We ran HSE06@PBE on Sb₄Ga₃BN₈ (#6) and found that its theoretical E_g^dir is 1.407 eV.

We ran GW (G0W0@PBE) on SnSiC₂ (#115) (+0.8% biaxial strain in the (001) plane) and found that its theoretical E_g^dir is 2.565 eV.

When SiMoN₂F₄ (#38) (on the lattice of GeMoN2F4) is calculated with AM05, the theoretical E_g^dir is 2.387 eV.

We ran SCAN on Pb₂HfTiO₆ (lead hafnium titanium oxide) (#123) and found that its theoretical E_g^dir is 2.023 eV.

We ran HSE06 on NaCuH₂O₂ (#49) and found that its theoretical E_g^dir is 1.786 eV.

When SiGe (#166) is calculated with r2SCAN+SOC, the theoretical E_g^dir is 1.248 eV.

When YInAlN3 (I4mm) is calculated with PBE0, the theoretical E_g^dir is 2.547 eV.

We ran r2SCAN+rVV10 on Mo₄SSe₇ (#6) (+1.5% biaxial strain in the (001) plane) and found that its theoretical E_g^dir is 1.228 eV.

We ran GGA-PBE on MgZnSn₂O₆ (magnesium zinc tin oxide) (#6) (+0.5% uniaxial strain along [010]) and found that its theoretical E_g^dir is 0.464 eV.

When TiAsCl (#156) (+1% biaxial strain in the (0001) plane) is calculated with GW (G0W0@PBEsol), the theoretical E_g^dir is 1.346 eV.

When Sc2LuAlO6 (P-6m2) (+3% uniaxial strain along [0001]) is calculated with GGA-PBEsol, the theoretical E_g^dir is 3.418 eV.

When α-CuGaO₂ is calculated with WC, the theoretical E_g^dir is 1.647 eV. As measured, CuGaO2 (Pna21) has a band gap of 1.47 eV (powder, diffuse reflectance absorption edge).

When Ga₅AlP₆ (gallium aluminum phosphide) (#21) (+2.4% biaxial strain in the (001) plane) is calculated with GLLB-SC, the theoretical E_g^dir is 2.245 eV.

When Sr₂PbHf₃O₉ (strontium lead hafnium oxide) (#123) (at 4 GPa) is calculated with mBJ, the theoretical E_g^dir is 4.414 eV.

We ran WC on GeSi₅N₈ (#166) and found that its theoretical E_g^dir is 2.375 eV.

We ran AM05 on MgSc₂C₂ (magnesium scandium carbide) (#187) (+1% biaxial strain in the (0001) plane, other dimensions held) and found that its theoretical E_g^dir is 0.212 eV.